{"compound": "GeSSe", "space_group": "P1", "method": "LDA", "atomic volume [A^3/atom]": 23.6}
{"compound": "Al4PAs3", "space_group": "No. 25", "system": "(001)-plane biaxial strain: +3%", "method": "PBEsol", "atomic volume [A^3/atom]": 22.9}
{"compound": "LiNbO2", "space_group": "No. 156", "method": "PBEsol", "atomic volume [A^3/atom]": 9.8, "observed": "LiNbO2 (P63/mmc): volume = 9.66 Å³/atom (diffraction)"}
{"compound": "ZrTiCu2", "space_group": "No. 51", "method": "PET-OMat-S (machine-learned potential)", "atomic volume [A^3/atom]": 16.1}
{"compound": "Cd2SeTe", "space_group": "R3m", "system": "-3.6% biaxial strain in the (0001) plane", "method": "bond-order (force field)", "atomic volume [A^3/atom]": 29.3}
{"compound": "CdZnO2", "space_group": "P3m1", "system": "-0.75% biaxial strain in the (10-10) plane", "method": "PBEsol", "atomic volume [A^3/atom]": 13.9}
{"compound": "MgCdV3O8", "space_group": "P63mc", "method": "PBE+U", "atomic volume [A^3/atom]": 11.8}
{"compound": "t-Se", "system": "(0001)-plane biaxial strain: -0.5%", "method": "r²SCAN+rVV10", "atomic volume [A^3/atom]": 26.6, "observed": "unstrained Se (P3121): volume = 27.26 Å³/atom (diffraction)"}